How well do first-principles methods describe Cu2Bi2Al2S3Cl8 (P63/m)?

Lattice constant c
- calculated, PBE+D3(BJ): 22.95 Å
- lab: 22.655 Å (single crystal, single-crystal X-ray diffraction)

Lattice constant a
- calculated, PBE+D3(BJ): 6.543 Å
- lab: 6.587 Å (single crystal, single-crystal X-ray diffraction)